{"formula": "SrSnF6", "sg": "Fm-3m", "xc": "GGA-PBEsol", "remark": "doubtful", "hole mass (harmonic mean over directions) [m_e]": 5.807}
{"formula": "CuTi₂Ge", "sg": "P4/mmm", "xc": "DFT-LDA", "formation energy [eV per atom]": -0.43}
{"formula": "BiLaRbKSe₄", "sg": "P2/m", "xc": "GGA-PBEsol", "mean electronic relative permittivity": 6.856, "long-wavelength refractive index (mean over directions)": 2.619}
{"formula": "Zn₂AgZr₃", "sg": "P4/mmm", "xc": "HISS", "calculated band gap [eV]": 0.00}
{"formula": "SnCa₃F₂", "sg": "Cmcm", "case": "under biaxial strain of -0.8% in the (001) plane", "xc": "GGA-PBEsol", "volume [Å³ per atom]": 22.1}
{"formula": "InTlSr₂Br₅Cl", "sg": "P1", "xc": "MACE-MPA-0 (machine-learned potential)", "shear modulus (Hill average) [GPa]": 5.45, "Young's modulus (Hill average) [GPa]": 14.69, "highest zone-centre vibration of the computed cell [cm⁻¹]": 185.6, "energy of mixing from Sr2TlInBr6 and Sr2TlInCl6 in the R3 structure [meV/atom]": 0.483, "Poisson's ratio (Hill average)": 0.347, "longitudinal speed of sound in a polycrystal [km/s]": 2.442}
{"formula": "Pd₂ZrO₆", "sg": "P-31m", "case": "+1% [1-100] uniaxial strain", "xc": "r²SCAN", "lowest optical phonon at the zone centre (negative if imaginary) [cm⁻¹]": 193.5, "mean electronic relative permittivity": 8.821, "long-wavelength refractive index (mean over directions)": 2.970}
{"formula": "CsCl-type ruthenium monosilicide", "case": "+2.25% shear, axes [110] and [001]", "xc": "PET-OMAD-S (machine-learned potential)", "energy relative to the unstrained cell [meV/atom]": 1.795, "shear stress [GPa]": 2.084}
{"formula": "Ba2MgCu", "sg": "R3m", "case": "on the lattice of Ba2MgPd", "xc": "r²SCAN", "phonon-limited resistivity at 300 K [μΩ cm]": 53.4}
{"formula": "MoTa₃O₆", "sg": "R3", "case": "in the V₃MoO₆ lattice", "xc": "r²SCAN", "mean distance to the nearest neighbour [Å]": 1.977, "mean distance from the Ta site to its 6 nearest neighbours [Å]": 2.048}
{"formula": "PdCu₂Cr", "sg": "P4/mmm", "xc": "MACE-MPA-0 (machine-learned potential)", "volume [Å³ per atom]": 13.7}
{"formula": "Ga₃NiY₃Si₂", "sg": "P-62m", "xc": "GGA-PBEsol", "volume [Å³ per atom]": 18.2}
{"formula": "hexagonal molybdenum phosphide", "case": "under biaxial strain of +1% in the (0001) plane", "xc": "MS2", "density of states within about 0.2 eV of the Fermi level [states/eV per atom]": 0.412, "mean Fermi velocity [10⁵ m/s]": 5.900, "energy relative to the unstrained cell [meV/atom]": 3.395, "mean in-plane stress, positive in tension [GPa]": 3.699}
{"formula": "ordered Ba₀.₅Sr₀.₅Y₂O₄", "sg": "F-43m", "xc": "GGA-PBEsol", "hole mass (harmonic mean over directions) [m_e]": 1.542, "shear modulus (Hill average) [GPa]": 37.21, "Young's modulus (Hill average) [GPa]": 100.7, "highest zone-centre vibration of the computed cell [cm⁻¹]": 560.2, "energy of mixing from BaY2O4 and SrY2O4 in the Fd-3m structure [meV/atom]": 2.662, "Poisson's ratio (Hill average)": 0.353}
{"formula": "Bi₃AlGa₂", "sg": "Pmm2", "xc": "r²SCAN", "formation energy [eV per atom]": -0.01}
{"formula": "GaAlSSe2", "sg": "Cc", "xc": "HSE", "lattice constant a [Å]": 6.623, "lattice constant b [Å]": 11.69, "lattice constant c [Å]": 6.673, "density [g/cm³]": 3.891, "mean distance to the nearest neighbour [Å]": 2.291, "β of the conventional cell [°]": 108.6}
{"formula": "NiRuCoSc₃", "sg": "I4/mmm", "xc": "DFT-LDA", "remark": "doubtful: it includes the strain energy of another functional's geometry", "energy of mixing from Sc3Ru2Ni and Sc3Co2Ni in the P4/mmm structure [meV/atom]": -22.98}
{"formula": "SbScSeSTe", "sg": "Cm", "xc": "r2SCAN+D3(BJ)-ATM", "volume [Å³ per atom]": 27.2}
{"formula": "strontium disulfide", "sg": "Immm", "case": "in the BaS₂ lattice", "xc": "HSE", "calculated band gap [eV]": 1.97, "measured": "SrS2 (C2/c): band gap 2.47 eV (nanostructure, diffuse reflectance)"}
{"formula": "ordered BiPTe₂I₁.₅Br₀.₅", "sg": "Cm", "xc": "rVV10", "formation energy [eV per atom]": -0.33}
{"formula": "ordered Cd₀.₂Zn₀.₈Se₀.₄Te₀.₆", "sg": "R3m", "xc": "PET-MAD-S 1.6+D3(BJ) (machine-learned potential)", "remark": "without LO-TO splitting", "highest zone-center phonon [cm⁻¹]": 233}
{"formula": "ordered K₂Sn₀.₅Ge₀.₅SeTe", "sg": "Pm", "xc": "r²SCAN", "volume [Å³ per atom]": 37.8}
{"formula": "BaMg₂AsBi", "sg": "P3m1", "xc": "DFT-LDA", "remark": "doubtful: it includes the strain energy of another functional's geometry", "formation energy [eV per atom]": -0.79}
{"formula": "In₅RhSc", "sg": "P4/mmm", "xc": "PET-OMAD-S (machine-learned potential)", "bulk modulus [GPa]": 80}